With r2SCAN, we obtain for sphalerite-type CdTe a shear modulus (Hill average) of 14.07 GPa, a Young's modulus (Hill average) of 37.82 GPa, an elastic constant C11 of 51.66 GPa, an elastic constant C12 of 34.62 GPa and an elastic constant C44 of 19.70 GPa. In the lab, it shows a shear modulus of 14.2 GPa, a Young's modulus of 38 GPa (polycrystal, 298 K), a C11 of 53.51 GPa (zincblende, 298 K), a C12 of 36.5 GPa (single crystal, 293 K, ultrasonic) and a C44 of 19.94 GPa (zincblende, 298 K).
Calculations on tetragonal ZrSiO₄ (P4̄2₁m) with r²SCAN+D3(BJ)-ATM yield a shear modulus (Hill average) of 109.6 GPa, a Young's modulus (Hill average) of 285.5 GPa, an elastic constant C11 of 321.4 GPa, an elastic constant C12 of 177.8 GPa and an elastic constant C13 of 163.3 GPa. Measurements on ZrSiO4 (phase not stated) find a shear modulus of 109 GPa (isotropic average). Measurements on ZrSiO4 (zircon, I41/amd) find a Young's modulus of 226 GPa (ceramic, 293 K, sintered thin rods).
Calculations on cubic SrTi₂SnO₆ (Fm3̄m) with MACE-MPA-0 (machine-learned potential) yield a shear modulus (Hill average) of 96.63 GPa, a Young's modulus (Hill average) of 246.5 GPa, an elastic constant C11 of 311.1 GPa, an elastic constant C12 of 119.0 GPa and an elastic constant C44 of 97.05 GPa.
Calculations on cubic ScSn₃Ge₄ (Pm3̄m) with PBE yield a shear modulus (Hill average) of 11.75 GPa, a Young's modulus (Hill average) of 33.07 GPa, an elastic constant C11 of 110.4 GPa, an elastic constant C12 of 34.06 GPa and an elastic constant C44 of 3.81 GPa.
Calculations on trigonal GeSi₅ (P3m1) with PBE yield a shear modulus (Hill average) of 62.74 GPa, a Young's modulus (Hill average) of 150.5 GPa, an elastic constant C11 of 174.6 GPa, an elastic constant C12 of 42.51 GPa and an elastic constant C13 of 33.40 GPa.
With PET-MAD-S 1.6 (machine-learned potential), we obtain for orthorhombic IrBiS (Pmn2₁) a shear modulus (Hill average) of 73.82 GPa, a Young's modulus (Hill average) of 185.8 GPa, a Poisson's ratio (Hill average) of 0.259, a longitudinal speed of sound in a polycrystal of 4.415 km/s, a transverse speed of sound in a polycrystal of 2.519 km/s and an elastic Debye temperature of 304.0 K.
With SevenNet-l3i5 (machine-learned potential), we obtain for orthorhombic Ti₄CoAl₇ (Imm2) a shear modulus (Hill average) of 44.90 GPa and a Young's modulus (Hill average) of 119.9 GPa.
With PBE, we obtain for κ-Co₃AlC (Pm3̄m) (lattice fixed to that of Co₃ZnC) a shear modulus (Hill average) of 111.4 GPa, a Young's modulus (Hill average) of 286.4 GPa, an elastic constant C11 of 433.9 GPa, an elastic constant C12 of 116.8 GPa, an elastic constant C44 of 87.65 GPa and a largest spin moment on one atom of 0.000 μB.
Calculations on tetragonal Sr₂TiNbO₆ (P4/mmm) with MACE-MPA-0 (machine-learned potential) yield a shear modulus (Hill average) of 90.18 GPa, a Young's modulus (Hill average) of 230.5 GPa, an elastic constant C11 of 331.1 GPa, an elastic constant C12 of 92.76 GPa, an elastic constant C13 of 97.52 GPa and an elastic constant C33 of 318.7 GPa.
With PBEsol, we obtain for trigonal Pb₂SnSe₃ (P3̄m1) (remark: doubtful) a shear modulus (Hill average) of 31.45 GPa, a Young's modulus (Hill average) of 79.37 GPa, an elastic constant C11 of 95.66 GPa, an elastic constant C12 of 27.74 GPa, an elastic constant C13 of 43.34 GPa and an elastic constant C33 of 79.92 GPa.
Calculations on CuPt-type In₀.₅Ga₀.₅As with PBEsol yield a shear modulus (Hill average) of 32.25 GPa, a Young's modulus (Hill average) of 82.14 GPa, an energy relative to the P3m1 structure of -10.52 meV/atom, a Poisson's ratio (Hill average) of 0.274, a Vickers hardness (empirical estimate) of 4.870 GPa and a longitudinal speed of sound in a polycrystal of 4.352 km/s.
Calculations on LiCu2Zn (P4/mmm) with SevenNet-l3i5 (machine-learned potential) yield a shear modulus (Hill average) of 30.32 GPa, a Young's modulus (Hill average) of 81.42 GPa, an elastic constant C11 of 104.5 GPa, an elastic constant C12 of 75.85 GPa, an elastic constant C13 of 75.68 GPa and an elastic constant C33 of 113.0 GPa.
Calculations on monoclinic ordered In₀.₄Ga₀.₆As (C2) with SevenNet-l3i5 (machine-learned potential) yield a shear modulus (Hill average) of 26.76 GPa, a Young's modulus (Hill average) of 68.81 GPa, a Poisson's ratio (Hill average) of 0.286, a Vickers hardness (empirical estimate) of 4.041 GPa, a longitudinal speed of sound in a polycrystal of 4.147 km/s and a transverse speed of sound in a polycrystal of 2.272 km/s.
With PET-OMat-S (machine-learned potential), we obtain for Heusler Ni₂MnSb a shear modulus (Hill average) of 24.15 GPa, a Young's modulus (Hill average) of 68.22 GPa, an elastic constant C11 of 133.8 GPa, an elastic constant C12 of 128.2 GPa, an elastic constant C44 of 67.62 GPa and a Poisson's ratio (Hill average) of 0.413.
With MACE-MPA-0+D3(BJ) (machine-learned potential), we obtain for monoclinic ZrGeSi₄O₁₂ (C2) a shear modulus (Hill average) of 21.14 GPa and a Young's modulus (Hill average) of 52.57 GPa.
Calculations on BaSr2Ti3O9 (P-3m1) with PBE yield a shear modulus (Hill average) of 107.1 GPa, a Young's modulus (Hill average) of 265.0 GPa, an elastic constant C11 of 315.0 GPa, an elastic constant C12 of 96.90 GPa and an elastic constant C13 of 92.28 GPa.
With PBEsol, we obtain for In2GaAs3 (I-4m2) (remark: doubtful) a shear modulus (Hill average) of 28.47 GPa, a Young's modulus (Hill average) of 73.63 GPa, an elastic constant C11 of 99.50 GPa, an elastic constant C12 of 31.65 GPa, an elastic constant C13 of 45.86 GPa and an elastic constant C33 of 87.57 GPa.
Calculations on BaTiS3 (R3m) with MACE-MPA-0 (machine-learned potential) yield a shear modulus (Hill average) of 18.72 GPa, a Young's modulus (Hill average) of 50.46 GPa, an energy relative to the Amm2 structure of -0.32 meV/atom, a Poisson's ratio (Hill average) of 0.348, a longitudinal speed of sound in a polycrystal of 4.434 km/s and a transverse speed of sound in a polycrystal of 2.141 km/s.
With MACE-MPA-0 (machine-learned potential), we obtain for K2NbBiO6 (Fm-3m) a shear modulus (Hill average) of 84.77 GPa, a Young's modulus (Hill average) of 206.5 GPa, a Poisson's ratio (Hill average) of 0.218, a longitudinal speed of sound in a polycrystal of 6.545 km/s, a transverse speed of sound in a polycrystal of 3.929 km/s and an elastic Debye temperature of 531.9 K.
Calculations on cubic RbCdF₃ (Pm3̄m) (lattice fixed to that of RbMnF₃) with SevenNet-0 (machine-learned potential) yield a shear modulus (Hill average) of 26.72 GPa, a Young's modulus (Hill average) of 73.63 GPa, an elastic constant C11 of 185.4 GPa, an elastic constant C12 of 57.58 GPa, an elastic constant C44 of 13.53 GPa and a highest zone-centre vibration of the computed cell of 578.4 cm⁻¹. Measurements on unstrained RbCdF3 (Pm-3m) find a C11 of 109.6 GPa, a C12 of 37.3 GPa and a C44 of 20.4 GPa. Measurements on unstrained RbCdF3 (cubic perovskite, Pm-3m) find a shear modulus of 25.7 GPa (298 K, Hill average of single-crystal elastic constants, ultrasonic pulse).
Calculations on CdNiSeTe (Cm) with PET-OMat-S (machine-learned potential) yield a shear modulus (Hill average) of 7.98 GPa, a Young's modulus (Hill average) of 22.75 GPa, a highest zone-centre vibration of the computed cell of 228.4 cm⁻¹, a Poisson's ratio (Hill average) of 0.426, a longitudinal speed of sound in a polycrystal of 3.225 km/s and a transverse speed of sound in a polycrystal of 1.159 km/s.
With PBE, we obtain for orthorhombic ordered GaP₀.₇₅Sb₀.₂₅ (Amm2) (lattice fixed to that of In₄P₃Sb) a shear modulus (Hill average) of 26.96 GPa, a Young's modulus (Hill average) of 52.76 GPa, a Poisson's ratio (Hill average) of -0.022, a longitudinal speed of sound in a polycrystal of 3.855 km/s, a transverse speed of sound in a polycrystal of 2.754 km/s and an elastic Debye temperature of 289.5 K.
With PBE, we obtain for Sc2GaAlO6 (R3) a shear modulus (Hill average) of 82.51 GPa, a Young's modulus (Hill average) of 213.9 GPa, an elastic constant C11 of 330.7 GPa, an elastic constant C12 of 159.1 GPa and an elastic constant C13 of 95.94 GPa.
With PET-OMAD-S (machine-learned potential), we obtain for rhombohedral ordered AlAs₀.₅P₀.₅ (R3m) a shear modulus (Hill average) of 38.70 GPa, a Young's modulus (Hill average) of 99.20 GPa, an elastic constant C11 of 136.1 GPa, an elastic constant C12 of 50.92 GPa, an elastic constant C13 of 41.28 GPa and an elastic constant C33 of 142.4 GPa.
With MACE-MPA-0 (machine-learned potential), we obtain for MgZn4O5 (R3m) a shear modulus (Hill average) of 43.23 GPa, a Young's modulus (Hill average) of 116.5 GPa, an elastic constant C11 of 202.6 GPa, an elastic constant C12 of 97.62 GPa, an elastic constant C13 of 81.88 GPa and an elastic constant C33 of 214.8 GPa.
With PET-MAD-S 1.6 (machine-learned potential), we obtain for CsAgFCl (P4/mmm) a shear modulus (Hill average) of 8.24 GPa, a Young's modulus (Hill average) of 21.92 GPa, an elastic constant C11 of 19.23 GPa, an elastic constant C12 of 16.94 GPa, an elastic constant C13 of 10.46 GPa and an elastic constant C33 of 115.0 GPa.
Calculations on monoclinic CoNiAl₂ (P2/m) with PET-OMat-S (machine-learned potential) yield a shear modulus (Hill average) of 69.27 GPa, a Young's modulus (Hill average) of 182.2 GPa, a Poisson's ratio (Hill average) of 0.315, a longitudinal speed of sound in a polycrystal of 6.529 km/s, a transverse speed of sound in a polycrystal of 3.392 km/s and an elastic Debye temperature of 496.0 K.
Calculations on Pb2SSe (C2/m) with PET-OMat-S (machine-learned potential) yield a shear modulus (Hill average) of 24.50 GPa, a Young's modulus (Hill average) of 63.01 GPa, a Poisson's ratio (Hill average) of 0.286, a longitudinal speed of sound in a polycrystal of 3.269 km/s, a transverse speed of sound in a polycrystal of 1.790 km/s and an elastic Debye temperature of 194.5 K.
With MACE-MPA-0 (machine-learned potential), we obtain for Cd2Sn3O8 (C2/m) a shear modulus (Hill average) of 35.20 GPa and a Young's modulus (Hill average) of 94.97 GPa.
With MACE-MPA-0 (machine-learned potential), we obtain for rhombohedral PbSb₂O₆ (R3̄m) a shear modulus (Hill average) of 60.60 GPa, a Young's modulus (Hill average) of 151.8 GPa, a Poisson's ratio (Hill average) of 0.252, a longitudinal speed of sound in a polycrystal of 4.957 km/s, a transverse speed of sound in a polycrystal of 2.853 km/s and an elastic Debye temperature of 395.7 K.
Calculations on Mn3Co2Pt5 (P2/m) with SevenNet-l3i5 (machine-learned potential) yield a shear modulus (Hill average) of 73.24 GPa, a Young's modulus (Hill average) of 192.3 GPa, a Poisson's ratio (Hill average) of 0.313, a longitudinal speed of sound in a polycrystal of 4.253 km/s, a transverse speed of sound in a polycrystal of 2.220 km/s and an elastic Debye temperature of 306.4 K.
Calculations on B3 HfN with PET-OMAD-S (machine-learned potential) yield a shear modulus (Hill average) of 74.50 GPa, a Young's modulus (Hill average) of 198.2 GPa, an energy relative to the P63/mmc structure of 305.3 meV/atom, a Poisson's ratio (Hill average) of 0.330, a longitudinal speed of sound in a polycrystal of 5.137 km/s and a transverse speed of sound in a polycrystal of 2.588 km/s. In the lab, HfN (cubic, Fm-3m) shows a shear modulus of 202 GPa and a Poisson's ratio of 0.25. In the lab, HfN (rock salt, Fm-3m) shows a Young's modulus of 411 GPa.